With r²SCAN, we obtain for LaCrMoN4 (Pnma) a volume of 14.3 Å³ per atom. With r²SCAN, we obtain for Mn4NiIr2Ga (I-4m2) a volume of 13.4 Å³ per atom. Calculations on Fe3AlO6 (Pna21) with r2SCAN+U yield a volume of 10.2 Å³ per atom. With r²SCAN, we obtain for Zr2TiO6 (P2/c) a volume of 11.0 Å³ per atom. Calculations on Ba3Sb2P4 (P21/c) with r²SCAN yield a volume of 30.7 Å³ per atom. With r²SCAN, we obtain for Ag2Zn3O4 (R-3m) a volume of 14.4 Å³ per atom. Calculations on Mg2In (Cmmm) with r²SCAN yield a volume of 22.4 Å³ per atom. With r²SCAN, we obtain for NiPd4Cu3 (Im-3m) a volume of 13.2 Å³ per atom. Calculations on AgV2O5 (Pmmn) with r2SCAN+U yield a volume of 12.4 Å³ per atom. With r²SCAN, we obtain for Al2RhO5 (Pnnm) a volume of 11.8 Å³ per atom. Calculations on Ni2InGaO5 (P1) with r2SCAN+U yield a volume of 10.9 Å³ per atom. As measured, TlInSe2 (I4/mcm) has a volume of 27.77 Å³/atom (diffraction). With r2SCAN+rVV10, we obtain for TlSe-type TlInSe2 a volume of 27.9 Å³ per atom. With r²SCAN, we obtain for FeGa2Sn (P4/nmm) a volume of 17.8 Å³ per atom. With r2SCAN+U, we obtain for CaMnTi2O6 (P42mc) a volume of 10.8 Å³ per atom. Calculations on ZnNiRuO4 (P4122) with r2SCAN+U yield a volume of 10.7 Å³ per atom. Calculations on Ta2Ru3 (Pnma) with r²SCAN yield a volume of 15.4 Å³ per atom. With r2SCAN+rVV10, we obtain for ScIrSbTe5 (C2/m) a volume of 28.7 Å³ per atom. With r²SCAN, we obtain for Cr5B (I-4m2) a volume of 11.3 Å³ per atom. Calculations on Co2ZrSe3 (P21/m) with r2SCAN+rVV10 yield a volume of 19.8 Å³ per atom. Calculations on NaCaCo2N2 (P42/nnm) with r²SCAN yield a volume of 14.5 Å³ per atom. Calculations on cubic Th3P4-type Ti3N4 with r²SCAN yield a volume of 9.1 Å³ per atom. With r²SCAN, we obtain for SrCu2Sn2Bi4 (P1) a volume of 29.9 Å³ per atom. Calculations on NaGaSn (P63mc) with r2SCAN+rVV10 yield a volume of 22.8 Å³ per atom. Calculations on elpasolite Cs2NaInBr6 with HSEsol yield a volume of 33.8 Å³ per atom. With r²SCAN, we obtain for NiAuB (P4/nmm) a volume of 11.3 Å³ per atom. Calculations on CuFeRh2O5 (Cmc21) with r2SCAN+U+rVV10 yield a volume of 10.3 Å³ per atom. With r²SCAN, we obtain for WGa (C2/m) a volume of 18.2 Å³ per atom. With r2SCAN+rVV10, we obtain for Ca38Mn7Bi15N15 (P4/mmm) a volume of 21.9 Å³ per atom. Calculations on Cd3Fe9O16 (Pm) with r2SCAN+U yield a volume of 11.6 Å³ per atom. Calculations on Pd2SnRuTe6 (P21/c) with r2SCAN+rVV10 yield a volume of 24.2 Å³ per atom. With GGA-PBEsol, we obtain for Fe3Ni2Si3 (P63/mcm) a volume of 11.0 Å³ per atom. Calculations on Sr2InAlO5 (Pnma) with r²SCAN yield a volume of 14.5 Å³ per atom.